| compound | space group | case | experiment | theory | remark | result |
|---|---|---|---|---|---|---|
| (11-20)-oriented MgO2Zn surface | R3m | thickness t = 6.5 Å | - | r²SCAN | - | electron affinity χ 3.21 eV |
| silicon dioxide | I4/mcm | - | SiO2 (amorphous): band gap 8.9 eV (approximate) | PBE | - | theoretical largest gap near EF 4.769 eV; theoretical occupied-unoccupied gap 4.769 eV |
| O3PbSn2 | P21/m | two-dimensional (2D) nanosheet, 1L | - | LDA | - | energy of cleavage 0.48 J/m2 |
| TiCu | P-6m2 | - | - | EAM (force field) | doubtful: it relaxed to a cell whose proportions differ from the given one's by over 8% | bulk modulus 97 GPa |
| Si4Ge3Sn | P3m1 | neutral Ge vacancy (site 2 of 3), 32-atom cell | - | AM05 | - | density of electronic states g(E) within roughly 0.4 eV on either side of the Fermi level 0.149 states/eV per atom |
| WGeSi | I4mm | Ga substituting for Ge, 1 in 9 | - | PBE | - | ΔE_sub -0.22 eV |
| (101)-oriented Pb2Rh surface | I4/mcm | thickness t = 8.9 Å | - | PBEsol | - | vacuum work function 4.07 eV |
| (0001)-oriented beta-tin(IV) nitride surface | P63/m | thickness t = 8.7 Å | - | PBE | - | average nearest-neighbour interatomic distance 2.031 Å; film thickness measured between the outermost atomic centers 7.711 Å; closest atom–atom distance 1.973 Å |
| (11-20)-oriented CNbTa surface | P3m1 | thickness t = 7.8 Å | - | PBEsol | - | density of electronic states g(E) within roughly 0.2 eV on either side of the Fermi level 0.622 states/eV per atom |
| rutile germania | - | - | formation enthalpy -580.1 kJ/mol (298.15 K) | PBEsol | - | heat of formation -1.76 eV per atom |
| Ag2CuPd3Sn2 | Pmm2 | - | - | r²SCAN | - | unit-cell parameter a 4.655 Å; lattice parameter b 5.783 Å; c-axis length 4.905 Å |
| Al3As4B | R3m | - | - | LDA | - | cell volume per atom 20.2 Å3/atom |
| (100)-oriented AsGa5P4 surface | Imm2 | thickness t = 7.9 Å | GaP0.8As0.2 (alloy, F-43m): smallest direct gap 2.44 eV (polycrystal, 1e+17 carriers per cm³, 300 K, electroreflectance) | HSE06@PBE | - | theoretical smallest valence-to-conduction band gap at the same k-point 1.910 eV |
| GePt6Si5 | Pm | - | - | LDA | - | density of electronic states g(E) within roughly 0.4 eV on either side of the Fermi level 0.195 states/eV per atom |
| Ge3S6Se2Sn | P1 | - | - | r²SCAN | - | highest zone-center phonon frequency of the computed cell 401.3 cm^-1; mixing energy relative to Sn2S3Se and Ge2S3Se in the C2 structure 0.116 meV per atom |
| AgPS3 | C2/m | (110) surface, 5.7 Å film | - | MACE-MPA-0 (machine-learned potential) | - | E_surf 0.03 J/m2 |
| AlLi4Sn3Sr4 | P3m1 | - | - | PBEsol | - | heat of formation -0.45 eV per atom |
| (0001)-oriented GaInO3 surface | R-3 | thickness t = 4.7 Å | - | r²SCAN | - | E_surf 1.42 J/m2 |
| (111)-oriented Co3Mn surface | Pm-3m | thickness t = 7.9 Å | - | PBE | doubtful | vacuum work function 4.88 eV |
| Ag2P2STe5 | C2 | - | - | PET-OMat-S (machine-learned potential) | doubtful: it relaxed to a cell whose proportions differ from the given one's by over 8% | cell volume per atom 29.0 Å3/atom |
| TiS | P-6m2 | (11-20) surface, 6.4 Å film | - | PET-OMat-S (machine-learned potential) | - | E_surf 1.43 J/m2 |
| (100)-oriented As4HfZr surface | Pmn21 | thickness t = 7.3 Å | - | LDA | doubtful | density of electronic states g(E) within roughly 0.2 eV on either side of the Fermi level 0.248 states/eV per atom |
| Al2AsGaSb2 | P3m1 | - | - | PBE+D3 | - | theoretical energy gap 0.17 eV |
| (110)-oriented fcc aluminum surface | - | thickness t = 8.5 Å | Al (Fm-3m): mean surface energy 1.14 J/m² (in ultra high vacuum or helium) | r²SCAN | doubtful: it includes the strain energy of another functional's geometry | E_surf 1.14 J/m2 |